monoclinic GaInScN$_{3}$ (No. 8); PET-OMat-S (machine-learned potential); volume 14.0 Å³ per atom
trigonal CdSiN$_{2}$ (No. 156); PET-MAD-S 1.6 (machine-learned potential); volume 12.1 Å³ per atom
PtNiZn2 (Pmmm); DFT-r2SCAN; volume 12.9 Å³ per atom
tetragonal CdSnCs$_{2}$I$_{6}$ (No. 83); DFT-PBE; volume 46.2 Å³ per atom
cubic Co$_{3}$Mn (No. 221); SevenNet-l3i5 (machine-learned potential); volume 10.5 Å³ per atom
TaWCN (P3m1); DFT-PBE; volume 10.8 Å³ per atom
tetragonal ordered In$_{0.5}$Al$_{0.5}$P (No. 115); GFN1-xTB (tight binding); volume 23.8 Å³ per atom
monoclinic ordered Ta$_{0.5}$Nb$_{0.5}$WGeSi$_{3}$ (No. 6), m/n superlattice, m = 1, n = 1; DFT-PBEsol; volume 14.2 Å³ per atom
BaSrTiSnO6 (P4/mmm), 2 + 2 superlattice; rigid-ion Morse (force field); volume 13.1 Å³ per atom
hexagonal SnKSb (No. 186); PET-OMAD-S (machine-learned potential); volume 35.6 Å³ per atom [experiment: volume = 35.89 Å³/atom (diffraction)]
cubic MoTa (No. 221), m/n superlattice, m = 1, n = 1; PET-MAD-S 1.6 (machine-learned potential); volume 16.8 Å³ per atom
rock-salt HfN (Fm-3m); SevenNet-l3i5 (machine-learned potential); volume 11.7 Å³ per atom [experiment: volume = 11.53 Å³/atom (diffraction)]
orthorhombic CuRbS$_{2}$ (No. 63); DFT-r2SCAN; volume 32.0 Å³ per atom
orthorhombic ordered Hf$_{0.5}$Ti$_{0.5}$Ge (No. 38); DFT (LDA); volume 16.6 Å³ per atom
cubic ordered Y$_{3}$Al$_{0.5}$Ga$_{0.5}$C (No. 225), m/n superlattice, m = 1, n = 1; SevenNet-l3i5 (machine-learned potential); volume 23.3 Å³ per atom
monoclinic Co$_{2}$NiTiSi$_{2}$ (No. 14), m/n superlattice, m = 2, n = 2; PET-OMat-S (machine-learned potential); volume 12.2 Å³ per atom
tetragonal ordered In$_{0.25}$Ga$_{0.25}$Al$_{0.5}$P (No. 115), m/n superlattice, m = 3, n = 3; DFT-PBE; volume 22.1 Å³ per atom
Ti4CoNiCu2 (P21/m), 2 + 2 superlattice; EAM (force field); volume 14.5 Å³ per atom
monoclinic AuAgCs$_{2}$O$_{2}$ (No. 12), m/n superlattice, m = 1, n = 1; DFT-r2SCAN; volume 30.4 Å³ per atom
CoPtCu2 (P4mm); PET-OMat-S (machine-learned potential); volume 12.7 Å³ per atom
SrO2 (I4/mmm); SevenNet-0 (machine-learned potential); volume 14.5 Å³ per atom [experiment: volume = 13.76 Å³/atom (diffraction)]
MoWS2Te2 (P3m1), 2 + 2 superlattice; PBE+D3(BJ); volume 20.3 Å³ per atom
wurtzite GaAs (No. 186); SevenNet-0+D3(BJ) (machine-learned potential); volume 22.9 Å³ per atom [experiment: GaAs (F-43m): volume = 22.59 Å³/atom (diffraction)]
MgVAsP (P-6m2), 2 + 2 superlattice; PET-OMat-S (machine-learned potential); volume 17.0 Å³ per atom